First-principles data

According to r2SCAN, GaAl3N4 [P-43m] has a wavenumber of the lowest-lying optical phonon at the Brillouin zone centre (negative if imaginary) of 237.6 1/cm.
According to PBE, Cd$_{4}$S$_{3}$Se [#25] (+1.6% (001) biaxial strain) has an atomic volume of 27 Å³ per atom.
According to MACE-MPA-0 (machine-learned potential), AgSrAs [#194] has an atomic volume of 25 Å³ per atom. Experimentally, it has a volume of 24.55 Å³/atom (diffraction).
According to PBE+U, NiCoRb$_{3}$O$_{4}$ [#63] has a formation energy from the elements of -1.4 eV atom⁻¹.